[DFT (LDA)] BiYTe2 (P3m1, trigonal), under +5.4% shear between [1-100] and [0001] (remark: doubtful): density of states within about 0.4 eV of the Fermi level = 0.511 states/eV per atom
[DFT-PBE] α-MgH2 (P4_2/mnm, tetragonal): mean electron effective mass = 0.48 electron masses
[DFT-r2SCAN] SnGeSi2O8 (Imm2, orthorhombic), biaxially strained by +2% in the (010) plane: hole mass (harmonic mean over directions) = 1.362 m_e
[rigid-ion Morse (force field)] ZrTiO4 (Cmmm) (remark: without LO-TO splitting): highest zone-center phonon frequency = 910 cm⁻¹ [experiment: ZrTiO4 (alloy, Pbcn): highest zone-centre phonon = 799 cm⁻¹ (Raman spectroscopy)]
[PET-OMat-S (machine-learned potential)] InScN2 (P3m1, trigonal): formation energy = -0.83 eV per atom
[PET-OMAD-S (machine-learned potential)] Zn3Be3S4Se2 (Cm, monoclinic), -0.5% axial strain in the [001] direction: volume = 17.5 Å³ per atom
[AM05] PbInLi2 (Fm-3m, cubic): volume = 20.1 Å³ per atom
[DFT-PBEsol] CdBr2, sheet, +0.75% biaxial strain in its plane: lowest optical phonon at the zone centre (negative if imaginary) = 74.86 cm⁻¹
[DFT-PBE] Mo2S3Se, nanosheet, uniaxial strain of -0.75% parallel to the shortest primitive vector (remark: doubtful): ionization potential = 5.53 eV
[DFT-PBEsol] GdFeO3-type ZrBaS3, biaxially strained by +1% in the (100) plane (remark: doubtful): mean electronic relative permittivity = 8.179, long-wavelength refractive index (mean over directions) = 2.860
[MACE-MPA-0 (machine-learned potential)] cubic SrF2, biaxially strained by +1.6% in the (110) plane: energy relative to the unstrained cell = 3.041 meV/atom, mean in-plane stress, positive in tension = 1.754 GPa
[optB88-vdW] Cu2RhPt (R3m, rhombohedral): volume = 13.6 Å³ per atom
[DFT-PBE] epsilon-SnCu3 (Pmmn, orthorhombic), under 3 GPa pressure: volume = 14.3 Å³ per atom [experiment: SnCu3 (Pmmn) at ambient pressure: volume = 14.05 Å³/atom (diffraction)]
[rigid-ion Morse (force field)] SiZrO4 (I-4m2, tetragonal), biaxially strained by -1.2% in the (001) plane (remark: doubtful: it relaxed to a cell whose proportions differ from the given one's by over 8%): volume = 11.6 Å³ per atom [experiment: unstrained SiZrO4 (I41/amd): volume = 10.93 Å³/atom (diffraction)]
[DFT (LDA)] CdZnC2O6 (R-3, rhombohedral): volume = 10.0 Å³ per atom
[DFT-PBE] RuSrN2 (P4/nmm, tetragonal): density = 6.165 g/cm³, mean distance to the nearest neighbour = 2.102 Å, lattice constant a = 3.857 Å, lattice constant c = 7.847 Å, mean distance from the Ru site to its 5 nearest neighbours = 2.032 Å